DFT results

DFT-PBEsol run on tetragonal Ag2AlAsIr2 [P4mm] finished: DOS near E_F (about ±0.2 eV) = 0.194 states/eV per atom
GFN1-xTB (tight binding) run on Si5C4Sn [R3m], at 10 GPa finished: DOS near E_F (about ±0.2 eV) = 0.342 states/eV per atom
DFT-PBE run on orthorhombic CuNiV [Imm2], in the unit cell of VPtNi finished: DOS near E_F (about ±0.2 eV) = 0.823 states/eV per atom, Fermi velocity averaged over the Fermi surface = 2.848 10⁵ m/s
DFT-PBE run on δ-niobium nitride, in the unit cell of ZrN finished: DOS near E_F (about ±0.2 eV) = 0.554 states/eV per atom, Fermi velocity averaged over the Fermi surface = 7.471 10⁵ m/s, modulus of rigidity (Hill average) = 83.58 GPa, Hill Young's modulus E_H = 216.9 GPa, c11 = 348.8 GPa, c12 = 93.19 GPa [measured: unstrained NbN (Fm-3m): shear modulus = 165 GPa (Voigt average of elastic constants measured by neutron scattering), Young's modulus = 400 GPa (sound velocity), C11 = 608 GPa (295 K, neutron scattering), C12 = 134 GPa (295 K, neutron scattering)]